First-principles data

## monoclinic Ba5O4(O2) (Cm)
DFT-r2SCAN results
remark: without LO-TO splitting
ω_max(Γ): 931 cm-1

## rhombohedral La4Hf3O12 (R-3)
DFT-r2SCAN results
remark: without LO-TO splitting
ω_max(Γ): 761 cm-1

## GeO2 (Pa-3)
DFT-r2SCAN results
remark: without LO-TO splitting
ω_max(Γ): 715 cm-1
expt.: GeO2 (rutile-type, P42/mnm): highest zone-centre phonon = 873 cm⁻¹ (300 K, micro-Raman spectroscopy)

## rhombohedral InS (R-3m)
DFT-r2SCAN results
remark: without LO-TO splitting
ω_max(Γ): 264 cm-1
expt.: InS (Pnnm): highest zone-centre phonon = 317.6 cm⁻¹ (single crystal, 300 K, Raman scattering)

## tetragonal CsInF4 (P4/mmm)
DFT-r2SCAN results
remark: without LO-TO splitting
ω_max(Γ): 530 cm-1

## tetragonal NaYF4 (P4/mmm)
DFT-r2SCAN results
remark: without LO-TO splitting
ω_max(Γ): 422 cm-1

## KSr(CO3)F (P-6m2)
DFT-r2SCAN results
remark: without LO-TO splitting
ω_max(Γ): 1441 cm-1

## monoclinic NaSeO2F (Cc)
DFT-r2SCAN results
remark: without LO-TO splitting
ω_max(Γ): 895 cm-1

## monoclinic Be2(BO3)(ClO2) (C2)
r2SCAN+rVV10 results
remark: without LO-TO splitting
ω_max(Γ): 1314 cm-1

## inverse spinel Mg2SnO4 (Imma)
DFT-r2SCAN results
remark: without LO-TO splitting
ω_max(Γ): 656 cm-1

## orthorhombic OsSeS (Pmn21)
DFT-r2SCAN results
remark: without LO-TO splitting
ω_max(Γ): 430 cm-1

## rhombohedral CaZr(BO3)2 (R-3)
DFT-r2SCAN results
remark: without LO-TO splitting
ω_max(Γ): 1239 cm-1

## monoclinic ZnC2N3 (C2/m)
r2SCAN+rVV10 results
remark: without LO-TO splitting
ω_max(Γ): 2299 cm-1

## monoclinic Bi(TeO3)F (P21)
r2SCAN+D4 results
remark: without LO-TO splitting
ω_max(Γ): 751 cm-1

## rhombohedral TlPaO4 (R-3m)
DFT-r2SCAN results
remark: without LO-TO splitting
ω_max(Γ): 538 cm-1

## orthorhombic TlPbTeI (Cmc21)
r2SCAN+rVV10 results
remark: without LO-TO splitting
ω_max(Γ): 109 cm-1